First-principles data

Crystal  Symmetry  Functional  Volume [Å3/atom]  measured
Ir4 Ni1 Pd4  Imm2, No. 44  r²SCAN+rVV10  13.9  -
In1 Sc1 Zr1  P63/mmc, No. 194  DFT-r2SCAN  22.5  -
SnPbTi2O6  I4mm  DFT-PBEsol  12.9  -
Mg1 Te1  P42/mnm, No. 136  PET-MAD-S 1.6+D3(BJ) (machine-learned potential)  34.6  Mg1 Te1 (P63mc): volume = 33.00 Å³/atom (diffraction)
Ag1 Ba1 Ge2 Mg1  I-4m2, No. 119  DFT-r2SCAN  23.6  -
Au8AgZn6  R-3  DFT-PBEsol  16.8  -
Au2 Pb3 Sn1 Sr3  Cm, No. 8  DFT-r2SCAN  30.3  -
Fe5CoAu2N2  I4/mmm  DFT-PBEsol  11.1  -